Computed values

## tetragonal Ba2As [I4/mmm]
PET-MAD-S 1.6 (machine-learned potential) results
volume: 38 Å^3/atom
experiment: volume 38.07 Å³/atom (diffraction)